Computed values

DD-r²SCANH gives beta-Ge3N4 in P6_3/m, no. 176 (shear strain of +2.4% between the [1-100] and [11-20] directions) a calculated direct band gap of 4.362 eV.
PET-OMat-S (machine-learned potential) predicts that Tl2NbO3F in I4mm, no. 107 has an atomic volume of 17.8 Å^3/atom.
DFT-r2SCAN predicts that MgTa2O6 in P4_2/mnm, no. 136 (-4.5% biaxial strain in (001), no Poisson relaxation) has a calculated band gap Eg of 3.72 eV. As measured, MgTa2O6 (P42/mnm) has an optical gap of 4.28 eV (at an unstated temperature, from the absorption edge in transmission, on a single crystal).
DFT-PBEsol gives CsCl-type BaO in Pm-3m, no. 221 an atomic volume of 17.9 Å^3/atom.
PET-OMat-S (machine-learned potential) gives Ni4Zn3 in I4/mmm, no. 139 an atomic volume of 12.0 Å^3/atom.
DD-r²SCANH predicts that CO2-III has a calculated band gap Eg of 12.01 eV.
PET-OMat-S (machine-learned potential) predicts that Ti6W5Ru in Immm, no. 71 has an atomic volume of 15.8 Å^3/atom.
LDA (VWN) gives Rb in I4/mmm, no. 139 a density of states N(E) averaged over approximately EF ± 0.2 eV of 0.904 states/eV per atom and a ⟨vF⟩ of 7.213 10⁵ m/s.